Calculated properties

rVV10 run on Cl2OS (P2_1/m, monoclinic), at 1 GPa finished: average volume per atom = 21.8 Å³/atom
GGA-PBEsol run on Cd2Mg2S3Te (Pm, monoclinic) (remark: doubtful: it relaxed to a cell whose proportions differ from the given one's by over 8%) finished: average volume per atom = 26.6 Å³/atom
GGA-PBEsol run on Br2H4MgO2 (C2/m, monoclinic) finished: average volume per atom = 15.6 Å³/atom
rSCAN run on CoGaMn2 (F-43m, cubic), +2.4% biaxial strain in the (001) plane finished: average volume per atom = 12.8 Å³/atom
HSE06 hybrid DFT run on Au4InPbTi6 (I4/mmm, tetragonal) (remark: doubtful: the cells may be in different spin or electronic states, so their differences needn't come from the stated change) finished: average volume per atom = 17.6 Å³/atom
DFT-LDA run on Ni3Sb (I4/mmm, tetragonal) finished: average volume per atom = 12.1 Å³/atom; vs measured: Ni3Sb (Pmmn): volume = 13.02 Å³/atom (diffraction)
r2SCAN meta-GGA run on HfO8PbZr2 (I-42m, tetragonal) finished: average volume per atom = 11.7 Å³/atom
SevenNet-l3i5 (machine-learned potential) run on AuNiO2 (R-3m) finished: average volume per atom = 12.1 Å³/atom
r2SCAN+SOC run on AgC2K (P4/mmm, tetragonal) finished: average volume per atom = 23.9 Å³/atom
PET-OMat-S (machine-learned potential) run on As2SeTe2 (P2_1/m, monoclinic) finished: average volume per atom = 31.2 Å³/atom
GGA-PBEsol run on B2InSb4Sc (I-42m, tetragonal) finished: average volume per atom = 23.6 Å³/atom
GGA-PBEsol run on Ca4SeTe3 (Cmmm, orthorhombic), -3% uniaxial strain along [010] finished: average volume per atom = 29.0 Å³/atom
r2SCAN-L run on Ba2O6SnTa (P4/mmm, tetragonal), at 12 GPa finished: average volume per atom = 13.4 Å³/atom
r2SCAN meta-GGA run on CuTi2Zr (P4/mmm, tetragonal) finished: average volume per atom = 17.2 Å³/atom
r2SCAN+rVV10 run on MgS3Sn2 (Immm, orthorhombic) finished: average volume per atom = 22.2 Å³/atom
r2SCAN meta-GGA run on LiO2RbZn (P3m1, trigonal) finished: average volume per atom = 13.5 Å³/atom